How well do first-principles methods describe C10H10Br2HgN6O2 (P-1)?

### Volume
| source | value | notes |
|---|---|---|
| experiment | 12.17 Å³/atom | 298 K, diffraction |
| r²SCAN+rVV10 | 11.33 Å³/atom | calculated |